First-principles data

DFT-HSE06 run on Sc2S3 in Fddd, +1.6% uniaxial strain along [001], other dimensions held (remark: doubtful) finished: average electron effective mass = 0.47 m0
DFT (LDA) run on VCoGe in P42/mmc finished: average DOS within approximately ±0.4 eV of the Fermi level = 0.929 states/eV per atom
DFT-PBEsol run on Hg1 Te6 Zn5 in No. 1 (remark: doubtful: two programs disagree under PBEsol) finished: optical extinction coefficient at a wavelength of 589 nm = 1.588
revTPSS run on C1 Cl1 La1 N2 in No. 11, ε_biax = -1.2% in the (001) plane finished: V/N = 16 Å^3/atom [observed: unstrained C1 Cl1 La1 N2 (P21/m): volume 15.92 Å³/atom (diffraction)]